H2SeO4 (P212121): theory against experiment

Formation energy
- calculated, r²SCAN+D4: -0.772 eV/atom
- calculated, r²SCAN+rVV10: -0.783 eV/atom
- experiment: -130.23 kcal/mol, or -0.80676 eV/atom (formation enthalpy, 298 K)

Volume
- calculated, rev-vdW-DF2: 11.29 Å³/atom
- calculated, r²SCAN+D3(BJ): 10.83 Å³/atom
- calculated, SevenNet-l3i5+D3(BJ) (machine-learned potential): 11.41 Å³/atom
- calculated, r²SCAN+rVV10: 10.82 Å³/atom
- calculated, MACE-MPA-0+D3(BJ) (machine-learned potential): 12.12 Å³/atom
- calculated, r²SCAN+D4: 11.04 Å³/atom
- experiment: 11.54 Å³/atom (diffraction)

Density
- calculated, r²SCAN+D4: 3.11 g/cm³
- calculated, r²SCAN+rVV10: 3.18 g/cm³
- calculated, r²SCAN+D3(BJ): 3.177 g/cm³
- experiment: 2.95 g/cm³ (given as specific gravity)
- experiment: 3.004 g/cm³ (288 K)